Task: estimate the DFT (r2SCAN) result for ordered Cs$_{0.5}$Na$_{0.5}$VO$_3$(110) surface [C2/c].
Answer: surface energy per unit area 0.21 J/m²

Q: What does r²SCAN+rVV10 give for K$_3$C$_4$S(0001) surface [R$\bar{3}$m]?
A: The surface energy per unit area is 0.08 J/m².

Q: What does DFT (r2SCAN) give for Mn2NiBe [P4/nmm] (no spin)?
A: The modulus of elasticity in shear is 97.9 GPa and the Young's modulus is 259 GPa.

Task: estimate the Boltzmann transport in two models of scattering (r²SCAN's bands fitted to HSE06's, with spin-orbit coupling) result for Ru16Ge7Si9 [R3] (temperature: 600, bands: hse06, doping: 19).
Answer: two-signed thermoelectric power at T = 600 K -63 μV/K

Q: What does DFT (r2SCAN) give for ordered WTe$_{0.5}$S$_{1.5}$ [R3m]?
A: The ion-clamped dielectric constant (r²SCAN) is 11.50.

Q: What does r²SCAN+U give for iron vanadate [C2/m]?
A: The modulus of elasticity in shear is 47 GPa and the Young's modulus is 128 GPa.

Q: What does DFT (r2SCAN) give for ordered Cs$_{0.5}$Li$_{0.5}$GaSeCl$_2$(010) surface [P1]?
A: The surface energy per unit area is 0.18 J/m².

Task: estimate the DFT (r2SCAN) result for dolerophanite (copper oxysulfate).
Answer: enthalpy of formation -1.09 eV atom⁻¹
In experiments on Cu2O(SO4) (C2/m), the formation enthalpy is -927.6 kJ/mol (298 K).

Task: estimate the hybrid DFT (HSE06) result for Tl$_4$MgNb$_2$O$_8$ [P$\bar{3}$1m].
Answer: theoretical direct gap E$_g$^dir 3.24 eV, theoretical band gap including spin-orbit coupling 3.08 eV, ρ$_{calc}$ 6.01 g/cm^3 and decomposition energy (negative if stable) 35 meV atom⁻¹

Task: estimate the DFT (r2SCAN) result for MgAl$_4$SiP$_6$ [P$\bar{4}$2$_1$m].
Answer: enthalpy of formation -0.66 eV atom⁻¹

Q: What does DFT (r2SCAN) give for RbSc2F7 [Cmmm]?
A: The largest principal value of the r2SCAN BTE lattice thermal conductivity tensor at room temperature is 3.40 W m⁻¹ K⁻¹.

Task: estimate the DFT (r2SCAN) result for Ga$_7$BN$_8$ [Cm].
Answer: modulus of elasticity in shear 123 GPa and Young's modulus 309 GPa

Task: estimate the DFT (r2SCAN) result for the (101) surface of Nb2ZnAl5 [P4/mmm].
Answer: surface energy per unit area 2.04 J/m²

Task: estimate the r²SCAN+U result for Cr2TiV2O10 [P21/c].
Answer: ρ$_{calc}$ 4.10 g/cm^3 and decomposition energy (negative if stable) 23 meV atom⁻¹

Task: estimate the a thermal average over PBEsol's bands (fitted to HSE06's, with spin-orbit coupling) result for Hg$_2$GeSe$_4$ [I$\bar{4}$] (carriers: holes).
Answer: hole conductivity effective mass (HSE06 bands) 0.687 m0

Q: What does Boltzmann equation in PET-MAD, on a structure that the potential relaxed and DFT didn't give for PtSe2 [Fd-3m] (temperature: 300)?
A: The average κ$_L$ at room temperature (MLIP, BTE) is 15.52 W m⁻¹ K⁻¹, the highest principal lattice thermal conductivity at room temperature from the Peierls–Boltzmann equation with a machine-learned force field is 15.52 W m⁻¹ K⁻¹, the smallest eigenvalue of κ$_{lat}$ (ML potential, phonon BTE, T = 300 K) is 15.52 W m⁻¹ K⁻¹, the ratio of maximum to minimum directional lattice thermal conductivity at room temperature from the Boltzmann transport equation with a machine learning interatomic potential is 1.00, the MLIP-BTE average κ$_{lat}$ at room temperature with no isotope scattering is 16.20 W m⁻¹ K⁻¹ and the average phonon linewidth-to-frequency ratio at room temperature from the Boltzmann transport equation with a machine-learned interatomic potential is 0.36 %.
In the lab, PtSe2 (P-3m1) shows a thermal conductivity of 4.6 W/(m K) (give or take 0.7, along c, at room temperature, by frequency-domain thermoreflectance, on a bulk crystal).

Q: What does hybrid DFT (HSE06) give for ordered Sr$_4$BeGe$_{0.5}$Si$_{2.5}$B$_2$O$_{14}$ [P$\bar{4}$]?
A: The theoretical energy gap is 6.37 eV.

Q: What does DFT (r2SCAN) give for Cs2Au5In8 [P3m1]?
A: The ρ$_{calc}$ is 8.12 g/cm^3, the decomposition energy (negative if stable) is 37 meV atom⁻¹, the cohesion energy is 2.81 eV atom⁻¹ and the DOS(E$_F$) is 0.34 per eV per atom.

Q: What does DFT (r2SCAN) give for Y5RhAu9 [I4mm]?
A: The magnetization M is 0.00 μB per atom.

Q: What does DFT (r2SCAN) give for Ba$_3$La$_4$O$_9$ [R3]?
A: The theoretical direct gap E$_g$^dir is 3.33 eV.

Q: What does DFT (r2SCAN) give for MgAl$_7$O [P4/nmm]?
A: The B$_0$ is 61 GPa.

Task: estimate the hybrid DFT (HSE06) result for ordered Ga$_{0.5}$Al$_{1.5}$O$_3$ [R3].
Answer: theoretical energy gap 6.84 eV
In the lab, Ga0.5Al1.5O3 (alloy, R-3c) shows a band gap of 7.88 eV (film, XPS energy-loss onset).

Q: What does r²SCAN+rVV10 give for RbSbO2 [C2/c]?
A: The B$_0$ is 31 GPa.

Q: What does DFT (r2SCAN) give for MgRhIn [I4mm]?
A: The magnetization M is 0.11 μB per atom.